{"compound": "MoN (molybdenum mononitride)", "space_group": "P6₃/mmc", "system": "at 8 GPa", "method": "DFT-PBE", "relative volume change [%]": -2.161}
{"compound": "HfMoN2", "space_group": "C2/m", "method": "PET-OMAD-S (machine-learned potential)", "Voigt–Reuss–Hill shear modulus [GPa]": 164.3, "isotropic Young's modulus in the Voigt–Reuss–Hill (VRH) scheme [GPa]": 412.4, "Poisson's ratio ν_H in the Hill approximation": 0.255, "longitudinal acoustic velocity (polycrystalline average) [km/s]": 6.554, "speed of sound (shear waves, polycrystal) [km/s]": 3.757, "θ_D from the mean sound velocity [K]": 562.3}
{"compound": "ordered MoS₁.₅Se₀.₅", "space_group": "P3m1", "method": "r²SCAN+rVV10", "calculated minimum direct band gap [eV]": 1.437}
{"compound": "RhPtTi₂", "space_group": "P4/mmm", "method": "MS2", "electronic DOS in a window of about ±0.2 eV centered on the Fermi energy [states/eV per atom]": 1.093, "average Fermi velocity [10⁵ m/s]": 3.613}
{"compound": "argutite (germanium dioxide)", "experimental value": "band gap = 4.68 eV (rutile, 10 K, optical absorption)", "method": "DFT-PBE", "calculated electronic band gap [eV]": 1.26}
{"compound": "PtCu₂", "space_group": "P3̄m1", "method": "DFT-PBE", "cell volume per atom [Å^3/atom]": 13.4}
{"compound": "KCuCrN₂", "space_group": "P4̄m2", "system": "on the lattice of KCuWN2", "method": "DFT-PBEsol", "magnetic moment [μB per atom]": 0.40}
{"compound": "CdBeSSe", "space_group": "Cm", "method": "HSE06@PBE", "calculated electronic band gap [eV]": 2.53}
{"compound": "InAlNSb", "space_group": "R3m", "system": "+1% biaxial strain in the (0001) plane", "method": "DFT (LDA)", "remark": "doubtful", "average Fermi velocity [10⁵ m/s]": 3.984, "E_strain [meV/atom]": 1.344}
{"compound": "MnCd2S3", "space_group": "I-4m2", "method": "DFT-PBE", "m_e* [mₑ]": 0.25}
{"compound": "FeSb₃ (iron triantimonide)", "space_group": "Im3̄", "method": "DFT-PBEsol", "electronic DOS in a window of about ±0.4 eV centered on the Fermi energy [states/eV per atom]": 0.744, "spin polarisation of the electronic states near the Fermi level [%]": -59.68, "highest spin magnetic moment among all atomic sites [μB]": 0.897}
{"compound": "YLaTaNbO₈", "space_group": "P2", "method": "MACE-MPA-0 (machine-learned potential)", "cell volume per atom [Å^3/atom]": 13.4}
{"compound": "B2 IrAl", "method": "vdW-DF-cx", "cell volume per atom [Å^3/atom]": 13.6}
{"compound": "Zr2N", "space_group": "P42/mnm", "method": "PW91", "electronic DOS in a window of about ±0.2 eV centered on the Fermi energy [states/eV per atom]": 0.516}
{"compound": "ordered Al₀.₅InGa₀.₅O₃", "space_group": "R3", "method": "DFT-PBE", "m_h* (harmonic average over directions) [mₑ]": 1.728}
{"compound": "Cs2Au2I3Cl3", "space_group": "Fmm2", "system": "-2.4% uniaxial strain along [001]", "method": "DFT-PBE", "remark": "doubtful", "E_strain [meV/atom]": 1.183}